compound & symmetry & case & method & remark & calculated E$_g$ [eV] & experimental value \\
\hline
magnesium nickel telluride MgNi$_2$Te$_3$ & P6$_3$22, no. 182 & - & HSE06 & - & 0.00 & - \\
Ti2SnN & R3m & (11-20) surface, 4.6 Å film & HSE12s & - & 0.00 & - \\
CdZn$_2$STe$_2$ & Imm2, no. 44 & - & HISS+SOC & - & 1.73 & - \\
thallium gallium diselenide(100) surface & I4/mcm, no. 140 & 11.9 Å film & GW (G0W0@PBE) & - & 1.63 & bulk TlGaSe2 (C2/c): band gap = 1.93 eV \\
K2CdGeSe4 & I-42m & (100) surface, 11.9 Å film & r²SCAN & - & 2.30 & - \\
intermetallic NiAgIn$_2$(010) surface & Imm2, no. 44 & 8.6 Å film & HISS & - & 0.00 & - \\
monoclinic Mg2HgSeSTe & No. 8 & - & r²SCAN+D3(BJ) & - & 0.75 & - \\
barium lutetium silver sulfide BaLuAgS$_3$ & Cmcm, no. 63 & - & HSE06 & - & 2.44 & - \\
Ni3Fe & R-3m & - & HSE12s & - & 0.00 & - \\
In$_3$GaP$_3$Sb(010) surface & Amm2, no. 38 & 20.9 Å film & PBEsol & - & 0.18 & - \\
intermetallic Ru$_4$Ni$_3$ & C2/m, no. 12 & - & HSE06 & - & 0.00 & - \\
Ga3AlBAs5 & Imm2 & (100) surface, 3.8 Å film & PBEsol & - & 1.13 & - \\
ilmenite-type ZnSnO3 & R-3 & - & HSEsol & - & 3.17 & band gap = 3.7 eV (powder, optical absorption) \\
Ti3Te2 & I4/mmm & sheet, 3 layers & r²SCAN+rVV10 & - & 0.00 & - \\
strontium manganese nickel germanide SrMnNiGe$_2$ & I-4m2, no. 119 & (100) facet, 6.2 Å film & PBEsol+DMFT & - & 0.00 & - \\
vanadium germanide V$_7$Ge & I4/mmm, no. 139 & (100) facet, 8.4 Å film & r²SCAN & - & 0.00 & - \\
intermetallic SrNi$_2$Ga$_2$ & - & (101)-oriented film, about 12 Å thick (on the ordered crystal's own axes), with Al for the outermost Ga & HSE06 & - & 0.00 & - \\
Pb$_2$SSe(101) surface & I4$_1$/amd, no. 141 & 10.7 Å film & HSE06 & - & 1.63 & bulk PbS0.5Se0.5 (alloy, Fm-3m): band gap = 0.33 eV (300 K) \\
Cs$_2$SbOF$_5$ & I4mm, no. 107 & - & HSE06 & - & 5.17 & - \\
barium titanium manganese selenide Ba$_2$TiMnSe$_6$ & - & (10-10)-oriented film, about 12 Å thick, with S for the outermost Se & HSE06 & doubtful & 0.22 & - \\
Pb$_3$SeTe$_2$ & C2/c, no. 15 & - & HISS & - & 1.12 & - \\
indium selenide In$_2$Se$_5$ & I4/m, no. 87 & (100) facet, 10.9 Å film & PBEsol & - & 1.24 & - \\
PtTl2Cl5Br (100) surface & I4mm & 13.8 Å film & HSE06 & - & 2.79 & - \\
NiWO4 & P21/c & (001) surface, 5.0 Å film & HSEsol & - & 3.75 & bulk NiWO4 (wolframite, P2/c): band gap = 2.97 eV \\